PET-OMat-S (machine-learned potential) run on Pb2CdSnTe4 [R3m] finished: incompressibility = 33 GPa
DFT (PBEsol) run on Ni5Sn [C2/m] finished: incompressibility = 203 GPa
PBEsol+D3 run on In4P3As [P3m1] finished: incompressibility = 67 GPa
DFT (PBEsol) run on Na2SrBr4 [C2/m] finished: incompressibility = 15 GPa
PET-OMAD-S (machine-learned potential) run on MgHg3Se4 [P-43m] finished: incompressibility = 49 GPa
PET-OMAD-S (machine-learned potential) run on SnSi5 [I-4m2] finished: incompressibility = 76 GPa
PET-MAD-S 1.6 (machine-learned potential) run on B8As7P [P3m1] finished: incompressibility = 135 GPa
MACE-MPA-0 (machine-learned potential) run on Ni4InSn7 [P-43m] finished: incompressibility = 74 GPa
MACE-MPA-0 (machine-learned potential) run on MgGa3O [Pm-3m] (remark: doubtful: the cell is unstable against strain in DFT) finished: incompressibility = 63 GPa
DFT (r2SCAN) run on SrF2 [Pnma] finished: incompressibility = 75 GPa; vs measured: bulk modulus = 74 GPa (powder, diamond-anvil X-ray diffraction)
DFT (PBEsol) run on YCr2SiP [I4mm] (remark: not the ground state) finished: incompressibility = 152 GPa
DFT (r2SCAN) run on InAl4As3Sb2 [Imm2] finished: incompressibility = 63 GPa
SevenNet-l3i5 (machine-learned potential) run on TaB4 [P6_3/mmc] finished: incompressibility = 279 GPa
PET-OMAD-S (machine-learned potential) run on Sn3Si2 [Imm2] finished: incompressibility = 53 GPa
rVV10 run on Zr3Te3SSe2 [Cm] finished: incompressibility = 29 GPa
DFT (r2SCAN) run on MgGeO3 [R32] finished: incompressibility = 199 GPa; vs measured: MgGeO3 (ilmenite, R-3): bulk modulus = 187 GPa (cubic-anvil XRD)